Relaxed structures from a DFT study of interstitial H in MgF2 (P42/mnm)

They can include metastable forms and reference structures, such as a clean host or a free molecule. Learned potentials proposed many of the starting structures, and made any amorphous part.

A periodic cell (F52HMg26, charge -1), relaxed in r2SCAN:
79
Lattice="9.2388 0 -3.0447 0 4.6194 -9.1341 4.6194 9.2388 0" pbc="T T T"
F 8.332 5.486 -10.661
Mg 6.924 6.875 -10.658
F 8.271 10.063 -10.732
Mg 11.539 11.592 -10.659
F 10.128 12.979 -10.657
F 10.193 8.427 -10.582
H 2.299 4.609 -9.228
Mg 0.222 4.615 -9.149
Mg 4.385 4.617 -9.138
Mg 9.205 4.608 -9.13
F 5.974 5.996 -9.13
F 10.618 6.006 -9.142
F 1.053 6.46 -9.122
F 3.223 7.834 -9.133
F 7.823 7.816 -9.138
Mg 4.614 9.234 -9.137
Mg 9.18 9.296 -9.131
F 6.004 10.636 -9.131
F 10.627 10.653 -9.129
F 8.175 12.009 -9.115
F 12.423 12.466 -9.107
F 5.503 3.744 -7.6
F 8.312 5.531 -7.614
Mg 2.27 6.938 -7.622
Mg 6.89 6.907 -7.619
Mg 11.527 6.929 -7.634
F 5.521 8.333 -7.606
F 10.13 8.333 -7.633
F 3.696 10.158 -7.619
F 12.932 10.169 -7.621
Mg 6.944 11.546 -7.619
Mg 11.502 11.571 -7.613
F 3.768 5.645 -7.502
F 8.257 10.048 -7.538
F 5.447 12.826 -7.508
F 3.22 3.223 -6.089
F 7.837 3.223 -6.093
Mg 4.63 4.625 -6.071
Mg 9.23 4.648 -6.098
F 6.042 6.005 -6.058
F 10.622 6.052 -6.099
F 7.846 7.795 -6.079
F 3.2 7.859 -6.081
Mg 9.241 9.199 -6.083
Mg 4.598 9.251 -6.096
F 6.021 10.621 -6.07
F 10.631 10.629 -6.092
Mg 2.305 2.306 -4.565
Mg 6.966 2.286 -4.572
F 0.899 3.713 -4.562
F 5.533 3.685 -4.566
F 10.203 3.79 -4.637
F 3.706 5.529 -4.55
F 8.333 5.519 -4.554
Mg 11.581 6.945 -4.563
F 5.519 8.322 -4.589
F 10.155 8.318 -4.566
F 8.329 10.138 -4.578
F 12.969 10.117 -4.586
Mg 6.934 6.921 -4.546
F 6.055 1.381 -3.083
F 3.199 3.235 -3.063
F 7.836 3.204 -3.051
Mg 9.278 4.564 -3.051
F 6.034 5.988 -3.054
F 3.168 7.855 -3.086
Mg 4.589 9.227 -3.074
Mg 9.265 9.247 -3.057
F 1.391 1.381 -3.046
Mg 4.63 4.599 -3.042
F 10.643 6.035 -3.048
F 7.841 7.856 -3.037
F 12.491 7.856 -3.046
F 5.402 8.165 -1.655
F 3.824 1.063 -1.642
Mg 2.282 2.286 -1.505
F 5.531 3.691 -1.519
F 3.708 5.518 -1.531
Mg 6.951 6.94 -1.502
